- wurtzite SiGe, (11-20) biaxial strain, ε = -1.2%: PBE0 (remark: doubtful: the step to a band edge, which was taken from another method's bands, may not hold here) calculated band gap 1.39 eV; vs experiment: Si0.5Ge0.5 (alloy, amorphous): optical gap = 1.45 eV (film, hydrogenated a-Si,Ge:H, about 50 at.% Ge, glow discharge, Tauc plot)
- Ti2AgCu3Al2 (space group Pm): PET-OMat-S (machine-learned potential) (remark: without LO-TO splitting) highest-frequency Γ mode without LO–TO splitting 361 cm^-1
- double perovskite barium yttrium niobate: HSE06@PBE calculated band gap 4.91 eV; vs experiment: band gap = 3.8 eV (powder, diffuse reflectance)
- ScLaTiAlO6 (space group R3): DFT (LDA) D_calc 5.346 g/cm^3, average nearest-neighbor distance ⟨d_NN⟩ 1.972 angstrom, lattice parameter a 5.249 angstrom, lattice parameter c 13.85 angstrom, mean bond length between the Ti site and its 6 nearest neighbours 2.051 angstrom
- W3MoSe6Te2 (space group Pmm2), +1% uniaxial strain along [001]: PBE+D3(BJ) (remark: doubtful) orientationally averaged effective hole mass (harmonic average) 1.020 m₀
- ReSSe (space group P-6m2): PBE+D3(BJ) average DOS within approximately ±0.2 eV of the Fermi level 0.849 states/eV per atom, VRH shear modulus G 30.07 GPa, Young's modulus (Voigt–Reuss–Hill average) 70.64 GPa, elastic stiffness c11 82.54 GPa, elastic stiffness c12 -6.73 GPa, elastic stiffness c13 26.63 GPa
- W2MoTe2SSe3, sheet, -0.75% biaxial strain in its plane: HSE06@PBE (remark: doubtful) ionization energy 5.05 eV
- YScN2 (space group P4/mmm): DFT-PBEsol VRH shear modulus G 140.9 GPa, Young's modulus (Voigt–Reuss–Hill average) 337.7 GPa, elastic stiffness c11 372.4 GPa, elastic stiffness c12 93.75 GPa, elastic stiffness c13 90.91 GPa, elastic stiffness c33 380.7 GPa
- GeSi2O6 (space group C2), (001) biaxial strain, ε = +1%: HSEsol calculated band gap 6.38 eV
- Bi2RuAlO6 (space group P4/mmm): SevenNet-l3i5 (machine-learned potential) min. optical phonon freq. at Γ (imag. as negative) -164.2 cm^-1
- enargite-type copper(I) tetrathiophosphate, under +2.25% shear between [100] and [001]: DFT-PBEsol ΔE vs. the undeformed cell 0.926 meV per atom, shear component of the stress tensor 0.786 GPa
- L12 Pt3Ag: SCAN (remark: doubtful) average v_F 4.327 10⁵ m/s
- CuAu-ordered GaAlN2 (space group P-4m2), P = 12 GPa: PET-OMAD-S (machine-learned potential) enthalpy relative to the R-3m phase -128.1 meV per atom
- Ga2AlNP2 (space group Imm2): DFT-PBE (remark: without LO-TO splitting) highest-frequency Γ mode without LO–TO splitting 497 cm^-1
- 4H-carborundum (space group P63mc), (0001) biaxial strain, ε = +1.5%: GW (G0W0 from PBEsol) calculated band gap 3.01 eV; vs experiment: unstrained SiC (4H, P63mc): band gap = 3.26 eV (below 5 K)
- dhcp aluminium: DFT-PBEsol lattice parameter a 2.837 angstrom, lattice parameter c 9.325 angstrom, D_calc 2.758 g/cm^3, average nearest-neighbor distance ⟨d_NN⟩ 2.837 angstrom, minimum first-shell distance around Al 2.837 angstrom, first-shell Al bond distance (max.) 2.849 angstrom; vs experiment: Al (phase not stated): density = 2.7 g/cm³ (4.2 K, 99.7% purity)
- Na2MnGeS4 (space group I-42m), (110) biaxial strain, ε = -3.6%: MACE-MPA-0 (machine-learned potential) ΔE vs. the undeformed cell 12.97 meV per atom, mean in-plane normal stress in the tension-positive convention -2.800 GPa
- TaRu2Al (space group P4/mmm), +1.8% shear strain between [100] and [001]: vdW-DF-C09 calculated band gap 0.00 eV
- In2AlAs3 (space group Cm), Imm2 order: MACE-MPA-0 (machine-learned potential) atomic volume 27.4 Å³ per atom
- zinc-blende GaP (space group F-43m): PET-OMAD-S (machine-learned potential) (remark: without LO-TO splitting) highest-frequency Γ mode without LO–TO splitting 347 cm^-1; vs experiment: highest zone-centre phonon = 364.8 cm⁻¹ (far-infrared ellipsometry)
- Hf6TiC7 (space group R-3m): SevenNet-0 (machine-learned potential) formation energy from the elements -0.97 eV atom⁻¹
- BaCo2Bi2O (space group P4/mmm): LAK net magnetization 0.81 μ_B/atom
- CaPbO2 (space group Pmma): SCAN (remark: doubtful: it includes the strain energy of another functional's geometry) formation energy from the elements -2.11 eV atom⁻¹
- Li2BiNbO6 (space group R-3), P = 2 GPa: DFT-PBE volume strain ε_V -1.615 %
- CuSnO2, freestanding sheet, +0.75% in-plane biaxial strain: PW91 (remark: doubtful) average DOS within approximately ±0.2 eV of the Fermi level 0.240 states/eV per atom
- Cs2KInI6 (space group Fm-3m), +1.2% biaxial strain in the (001) plane: DFT (r2SCAN) ΔE vs. the undeformed cell 1.168 meV per atom, mean in-plane normal stress in the tension-positive convention 0.335 GPa
- SnHfSiO6 (space group P2): SevenNet-l3i5 (machine-learned potential) atomic volume 20.5 Å³ per atom
- zirconium titanate (space group Pmmm): DFT (r2SCAN) orientationally averaged effective hole mass (harmonic average) 2.214 m₀
- trilithium tantalate (space group Pmn21): DFT (r2SCAN) static ε_r 6.1
- Zn5S3SeTe (space group Imm2), -0.5% biaxial strain in the (001) plane: DFT (r2SCAN) first-shell S bond distance (max.) 2.361 angstrom, out-of-plane strain ε_⊥ for the (001) orientation 0.564 %
- brookite (titanium(IV) oxide): DFT (LDA) calculated band gap 2.24 eV; vs experiment: band gap = 3.0 eV (brookite)
- CoNiPI (space group P3m1), in the CoNiPBr lattice: DFT-PBE average nearest-neighbor distance ⟨d_NN⟩ 2.239 angstrom, mean bond length between the I site and its 4 nearest neighbours 2.511 angstrom